Calculated properties

crystal; space group; system; method; remark; result; measured
Cd₄CuP₃; P-6m2, no. 187; 1 GPa; revTPSS; -; density of states within about 0.2 eV of the Fermi level 0.282 states/eV per atom; -
Fe6CoNi; P4/mmm; -; EAM (force field); -; lowest optical phonon at the zone centre (negative if imaginary) 104.6 cm⁻¹; -
SiGe; P-3m1; -; GFN1-xTB (tight binding); -; "shear modulus (Hill average) 38.50 GPa; Young's modulus (Hill average) 99.21 GPa; elastic constant C11 137.9 GPa; elastic constant C12 55.10 GPa; elastic constant C13 40.88 GPa; elastic constant C33 153.7 GPa"; -
AgF₆HgV; P-31c, no. 163; -; PBE+U; -; largest spin moment on one atom 1.890 μB; -
Co2Ni2SiGe; P-6m2; -; PBEsol; -; "density of states within about 0.2 eV of the Fermi level 0.685 states/eV per atom; spin polarisation near the Fermi level -12.60 %; largest spin moment on one atom 0.246 μB"; -
titanium aluminide; P4/nmm, no. 129; [100] axis strained uniaxially by -0.5%; r2SCAN; -; lowest optical phonon at the zone centre (negative if imaginary) 109.8 cm⁻¹; -
Fe₅Ni₂; C2/m, no. 12; (001) in-plane biaxial strain of -2.4%; PBE; -; volume 11.1 Å³ per atom; -
skutterudite Os₄P₁₂Pr; -; -; MACE-MPA-0 (machine-learned potential); -; energy of formation -0.61 eV per atom; -
AsBrNaY; R3m, no. 160; (0001) in-plane biaxial strain of +1%; PET-OMAD-S (machine-learned potential); without LO-TO splitting; top optical phonon 199 cm⁻¹; -
Ga₂MnZr; Cmmm, no. 65; -; PET-OMat-S (machine-learned potential); -; volume 16.8 Å³ per atom; -
cesium lithium chromate; F-43m, no. 216; (111) in-plane biaxial strain of -1.5%; PET-MAD-S 1.6 (machine-learned potential); -; volume 18.6 Å³ per atom; -
Li₁₃Sn₅; P-3m1, no. 164; -; r2SCAN; -; energy of formation -0.44 eV per atom; -
CdSe₅Zn₄; I-4m2, no. 119; (100) in-plane biaxial strain of -3%; PBEsol; -; computed smallest direct gap 0.927 eV; Cd0.2Zn0.8Se (alloy, zincblende, F-43m): band gap = 2.37 eV (film, 300 K, spectroscopic ellipsometry)
MoN₂Ti; P3m1, no. 156; -; PET-MAD-S 1.6 (machine-learned potential); -; volume 9.9 Å³ per atom; -
SnSi5Ge6; Pmm2; -0.5% uniaxial strain along [100]; PBEsol; -; "energy relative to the unstrained cell 0.255 meV/atom; uniaxial stress, positive in tension -0.663 GPa"; -
B2 AlRh; Pm-3m; on the lattice of FeRh; LDA; -; computed band gap 0.00 eV; -
Ga5AlN6; Cm; -3.6% biaxial strain in the (001) plane, other dimensions held; PBEsol; -; "mean distance to the nearest neighbour 1.881 Å; shortest distance from Al to its first shell of neighbours 1.853 Å; longest distance from Al to its first shell of neighbours 1.858 Å"; -
sodium selenite; P321, no. 150; (0001) in-plane biaxial strain of +2.25%; PBEsol; -; computed band gap 3.96 eV; -
silver indium diselenide; P3m1, no. 156; -; PBEsol; -; bulk modulus 51 GPa; AgInSe2 (chalcopyrite, I-42d): bulk modulus = 42 GPa
TiSi3O8; C2; at 9 GPa; PBE; -; hole mass (harmonic mean over directions) 1.810 m_e; -
Ru2PtNiGe4; Pm; -2% uniaxial strain along [100]; PBEsol; -; "density of states within about 0.4 eV of the Fermi level 0.450 states/eV per atom; energy relative to the unstrained cell 2.910 meV/atom; uniaxial stress, positive in tension -3.376 GPa"; -
GeO₄Te; Cmmm, no. 65; 20 GPa; PBEsol; -; volume 10.9 Å³ per atom; -
GePt₂; P6₃/mmc, no. 194; -; LDA; -; density of states within about 0.2 eV of the Fermi level 0.535 states/eV per atom; -
MoSe₂TaTe₂; P-6m2, no. 187; (0001) in-plane biaxial strain of +1.2%; rev-vdW-DF2; -; "density of states within about 0.2 eV of the Fermi level 0.711 states/eV per atom; energy relative to the unstrained cell 1.371 meV/atom; mean in-plane stress, positive in tension 1.343 GPa"; -